First-principles data

crystal	symmetry	system	method	result	experiment
ordered Hf0.5Zr0.5O2	P-4m2, #115	Bi replacing Zr, substitution level 1/4	PBE	a-axis lattice constant 3.636 angstrom; unit-cell parameter c 5.328 angstrom; ⟨d⟩ from the doped site to its 4 NNs 2.219 angstrom; relative change in volume per atom 3.113 %	-
double perovskite strontium magnesium tungstate	I4/m, #87	-	r²SCAN	a-axis lattice constant 5.578 angstrom; unit-cell parameter c 7.977 angstrom; calculated density 6.415 g/cm3; nearest-neighbor distance averaged over all atoms 2.078 angstrom; min. internuclear distance 1.924 angstrom	a = 5.588, c = 7.949 Å (295 K, X-ray diffraction)
TaNbO5	Pm	F substituting for O (next to 2 Ta), 1 in 20	r²SCAN	a-axis lattice constant 3.830 angstrom; lattice parameter b 3.882 angstrom; unit-cell parameter c 6.801 angstrom; ⟨d⟩ from the doped site to its 2 NNs 2.026 angstrom; relative change in volume per atom 0.439 %	-
ordered Hf0.2Zr0.6Ti0.2N	R3m, #160	Mo replacing Hf, substitution level 1/4	r²SCAN	a-axis lattice constant 3.187 angstrom; unit-cell parameter c 38.89 angstrom; ⟨d⟩ from the doped site to its 6 NNs 2.281 angstrom; relative change in volume per atom -0.637 %	-
WNbS2Se2	P-6m2, #187	Te replacing Se, substitution level 1/8	PBE+D3(BJ)	a-axis lattice constant 3.302 angstrom; unit-cell parameter c 12.35 angstrom; ⟨d⟩ from the doped site to its 3 NNs 2.713 angstrom; relative change in volume per atom 1.346 %	-
GaAl2BNP3	Amm2, #38	-	PBEsol	a-axis lattice constant 3.476 angstrom; lattice parameter b 7.090 angstrom; unit-cell parameter c 10.08 angstrom	-
SmScIr4	F-43m	-	PBEsol	a-axis lattice constant 7.439 angstrom	-
MoP	P-6m2	under +2% of biaxial strain in the (0001) plane	PBE	a-axis lattice constant 3.308 angstrom; unit-cell parameter c 3.156 angstrom	unstrained MoP (WC type, P-6m2): a = 3.23, c = 3.2 Å
FeCrTe2	Imm2, #44	-	PBE	a-axis lattice constant 4.178 angstrom; lattice parameter b 11.37 angstrom; unit-cell parameter c 7.112 angstrom; calculated density 7.138 g/cm3; nearest-neighbor distance averaged over all atoms 2.673 angstrom; min. internuclear distance 2.467 angstrom	-
ZrSi5C6	R3, #146	N replacing C (site 4 of 4), x_N = 16.7%	PBE	a-axis lattice constant 5.565 angstrom; unit-cell parameter c 15.16 angstrom; ⟨d⟩ from the doped site to its 4 NNs 2.041 angstrom; relative change in volume per atom -0.340 %	-
GaAl2N3	Cm	-	PBE	a-axis lattice constant 11.57 angstrom; lattice parameter b 3.158 angstrom; unit-cell parameter c 7.478 angstrom	-
NiFeB2	Amm2, #38	-	PBE	a-axis lattice constant 2.996 angstrom; lattice parameter b 2.912 angstrom; unit-cell parameter c 7.348 angstrom	-
ordered WSe1.5S0.5	Cm, #8	Nb replacing W (site 1 of 3), x_Nb = 25%	PBE+D3(BJ)	a-axis lattice constant 11.39 angstrom; lattice parameter b 6.579 angstrom; unit-cell parameter c 7.253 angstrom; ⟨d⟩ from the doped site to its 6 NNs 2.547 angstrom; relative change in volume per atom 0.312 %	-
GdLaPd2Sb4	P4mm	-	PBE	a-axis lattice constant 4.506 angstrom; unit-cell parameter c 9.858 angstrom; calculated density 8.265 g/cm3; nearest-neighbor distance averaged over all atoms 2.980 angstrom; average bond length from Gd to its 12 closest atoms 3.283 angstrom	-
ordered Ga0.5Al0.5P	Cm, #8	-	PBEsol	a-axis lattice constant 12.79 angstrom; lattice parameter b 3.858 angstrom; unit-cell parameter c 10.90 angstrom; calculated density 3.247 g/cm3; nearest-neighbor distance averaged over all atoms 2.359 angstrom; lattice angle β of the conventional cell 115.2 deg	-
AlMoGe	P3_212, #153	Sb replacing Ge, substitution level 1/9	PBEsol	a-axis lattice constant 4.824 angstrom; unit-cell parameter c 6.707 angstrom; ⟨d⟩ from the doped site to its 10 NNs 2.778 angstrom; relative change in volume per atom 1.650 %	-